First-principles data

SnTiS2Se2 (P3m1), at 4 GPa by r²SCAN+rVV10 (remark: without LO-TO splitting) → top zone-centre optical mode 366 1/cm
Ba₂H₂Se (I4/mmm), -1% biaxial strain in the (100) plane by PET-OMat-S+D3(BJ) (machine-learned potential) (remark: without LO-TO splitting) → top zone-centre optical mode 862 1/cm
Ba₂LaO₆Ta (C2/m), -3% biaxial strain in the (001) plane by r2SCAN (remark: without LO-TO splitting) → top zone-centre optical mode 801 1/cm
Cu2InAlS2Se2 (C2) by HSE06 (remark: without LO-TO splitting) → top zone-centre optical mode 416 1/cm
WNbRuCu (P2/m) by MACE-MPA-0 (machine-learned potential) (remark: without LO-TO splitting) → top zone-centre optical mode 227 1/cm
15R-SiC (R3m), -0.8% biaxial strain in the (11-20) plane by non-SCC DFTB (tight binding) (remark: without LO-TO splitting) → top zone-centre optical mode 855 1/cm [observed: unstrained SiC (15R, R3m): highest zone-centre phonon = 965 cm⁻¹ (Raman)]
AgO₂Sb (C2/c), on the lattice of NaSbO2 by r²SCAN+D4 (remark: without LO-TO splitting) → top zone-centre optical mode 599 1/cm
SnSTe (P63mc) by rev-vdW-DF2 (remark: without LO-TO splitting) → top zone-centre optical mode 250 1/cm
SrRuP (P4/nmm), -1.6% biaxial strain in the (001) plane by PBEsol (remark: without LO-TO splitting) → top zone-centre optical mode 378 1/cm
V3MoSi2 (Cmmm) by r2SCAN (remark: without LO-TO splitting) → top zone-centre optical mode 395 1/cm
AlHg₂ (Cmmm) by LDA (remark: without LO-TO splitting) → top zone-centre optical mode 176 1/cm
Cd₂Sb₄SiSn (I4̄2m) by r2SCAN (remark: without LO-TO splitting) → top zone-centre optical mode 335 1/cm
PtTa (Pmma) by PBEsol (remark: without LO-TO splitting) → top zone-centre optical mode 181 1/cm
C₄CaY (Cmmm), +1% uniaxial strain along [001] by HSE06 (remark: without LO-TO splitting) → top zone-centre optical mode 1865 1/cm
AgAl₂PdTa₂ (C2/m), on the lattice of Ta2CuPdAl2 by PBEsol (remark: without LO-TO splitting) → top zone-centre optical mode 520 1/cm
B3 zinc(II) oxide, -2.4% uniaxial strain along [110], other dimensions held by HSE06 (remark: without LO-TO splitting) → top zone-centre optical mode 410 1/cm [observed: ZnO (P63mc): highest zone-centre phonon = 552 cm⁻¹ (the silent B1 mode, at 10 K, by inelastic neutron scattering, on a single crystal)]
BaCaAs2 (P-6m2), +2% uniaxial strain along [1-100] by SG4 (remark: without LO-TO splitting) → top zone-centre optical mode 222 1/cm
F₆GaLiRb₂ (Fm3̄m) by PBEsol (remark: without LO-TO splitting) → top zone-centre optical mode 494 1/cm
AsMo₃ (Pm3̄n) by PBEsol (remark: without LO-TO splitting) → top zone-centre optical mode 288 1/cm
AlPd₂Pt (P4/mmm), on the lattice of PtPd2In by HSE06 (remark: without LO-TO splitting) → top zone-centre optical mode 178 1/cm
magnesium gallium selenide (P4̄2m) by r2SCAN (remark: without LO-TO splitting) → top zone-centre optical mode 298 1/cm
IrMoPtW (Pmmm) by PBEsol (remark: without LO-TO splitting) → top zone-centre optical mode 190 1/cm
Fe₇Pt₂ (P3̄1m) by r2SCAN (remark: doubtful: the cells may be in different spin or electronic states, so their differences needn't come from the stated change; without LO-TO splitting) → top zone-centre optical mode 300 1/cm
Pd₂SrZr (P4/mmm) by PBEsol (remark: without LO-TO splitting) → top zone-centre optical mode 181 1/cm
Zn2Si2PSb3 (C2) by PBEsol0+SOC (remark: without LO-TO splitting) → top zone-centre optical mode 456 1/cm
Pt₃V₂ (I4/mmm) by PET-OMat-S (machine-learned potential) (remark: without LO-TO splitting) → top zone-centre optical mode 285 1/cm
SnHgS2 (P3m1), +1% uniaxial strain along [11-20] by PBEsol (remark: doubtful: it relaxed to a cell whose proportions differ from the given one's by over 8%; without LO-TO splitting) → top zone-centre optical mode 340 1/cm
Ag₂CaIn (Fm3̄m), at 6 GPa by HSE06 (remark: without LO-TO splitting) → top zone-centre optical mode 223 1/cm
Sr4SbAs (P4/mmm) by PET-OMat-S (machine-learned potential) (remark: without LO-TO splitting) → top zone-centre optical mode 138 1/cm
MgO (Fm-3m), -0.8% uniaxial strain along [110] by PBEsol (remark: without LO-TO splitting) → top zone-centre optical mode 400 1/cm [observed: unstrained MgO (rocksalt, Fm-3m): highest zone-centre phonon = 396 cm⁻¹ (single crystal, 300 K, infrared spectroscopic ellipsometry)]
Ge₂InNbO₈ (I4̄m2) by PET-OMat-S (machine-learned potential) (remark: without LO-TO splitting) → top zone-centre optical mode 850 1/cm
In4Al2AsP5 (P3m1) by r2SCAN (remark: without LO-TO splitting) → top zone-centre optical mode 453 1/cm